Calculated properties

Within DFT-r2SCAN, Cs3AuO2 [Ibam, No. 72] is found to have a net magnetic moment of 0.00 μB/atom.
When Li2WO4 (trigonal, R-3) is measured, the formation enthalpy is -1604 kJ/mol. Li2WO4 [I-4] was studied in DFT-r2SCAN, where its formation energy equals -2.37 eV/atom.
VCr2Si6 [C222, No. 21] was studied in DFT-r2SCAN, where its formation energy equals -0.31 eV/atom.
MnRh3C [Pm-3m, No. 221] was studied in DFT-r2SCAN, where its density equals 9.55 g/cm³, its energy above competing phases equals 54 meV/atom, its cohesive energy equals 5.56 eV/atom and its states at Fermi level equals 0.40 per eV per atom.
FeAl3O6 [R-3c, No. 167] was studied in r2SCAN+U, where its density equals 4.32 g/cm³.
ZrO(CN2) [Imm2, No. 44] was studied in rev-vdW-DF2, where its exfoliation energy equals 12.4 meV/Å².
Within DFT-r2SCAN, Ti3NbHg2C2 [P3m1] is found to have a formation energy of -0.62 eV/atom.
MnNi6GeTe [Cmcm, No. 63] was studied in r2SCAN+rVV10, where its volume equals 13.3 Å³/atom.
As measured, UO2(OH)2 (Pbca) has a volume of 12.59 Å³/atom (diffraction). γ-UO2(OH)2 was studied in r2SCAN+rVV10, where its volume equals 12.5 Å³/atom.
PtTa2Se7 [C2/m] was studied in DFT-r2SCAN, where its calculated band gap equals 0.00 eV.
LiMo2S4F [P-3m1, No. 164] was studied in DFT-HSE06, where its calculated band gap equals 1.54 eV.
K3Cu2Mn2F12 [P2, No. 3] was studied in r2SCAN+U, where its largest atomic moment equals 4.08 μB, its magnetisation equals 0.31 T and its lead of parallel spins over the best other order equals 31.6 meV per magnetic atom.
Within DFT-r2SCAN, CoBe4C [Cmcm, No. 63] is found to have a volume of 7.6 Å³/atom.
Within DFT-PBE, K3LuCl6 [R-3c] is found to have a volume of 32.9 Å³/atom.
MAB phase Mo2AlB2 [Cmmm, No. 65] was studied in DFT-r2SCAN, where its bulk modulus equals 251 GPa.
CaIn2P2 [P63/mmc, No. 194] was studied in DFT-PBE, where its net magnetic moment equals 0.00 μB/atom.
Fe2O(PO4) [I41md, No. 109] was studied in r2SCAN+U, where its calculated least direct gap equals 0.52 eV.
Co2VO6 [P42/mnm, No. 136] was studied in DFT-r2SCAN, where its density equals 5.48 g/cm³, its energy above competing phases equals 40 meV/atom, its cohesive energy equals 5.12 eV/atom and its states at Fermi level equals 0.20 per eV per atom.
Mn3Fe3O8 [R-3m, No. 166] (transition: Curie) was studied in r2SCAN linear response, mean field, where its mean-field Curie temperature by linear response equals 1053 K.
As measured, PbBi4Te7 (P-3m1) has a density of 7.91 g/cm³ (trigonal, X-ray density). Within r2SCAN+rVV10, PbBi4Te7 [P-3m1, No. 164] is found to have a density of 7.69 g/cm³, an energy above competing phases of 1 meV/atom and a cohesive energy of 2.87 eV/atom.
Within DFT-r2SCAN, Eu2CoRhN2 [Pmmm, No. 47] is found to have a density of 8.30 g/cm³, an energy above competing phases of 37 meV/atom, a cohesive energy of 4.79 eV/atom and a states at Fermi level of 0.88 per eV per atom.
SrCuCrF7 [C2/c] was studied in DFT-r2SCAN, where its volume equals 14.0 Å³/atom.
La3Mn2As2F7 [Imm2] (transition: Néel) was studied in r2SCAN linear response, where its Curie-Weiss temperature by linear response equals -1937 K and its magnon bandwidth by linear response equals 106 meV.
Within r2SCAN+U, CoMnO3(OH) [Pm, No. 6] is found to have a shear modulus of 140 GPa and a Young's modulus of 339 GPa.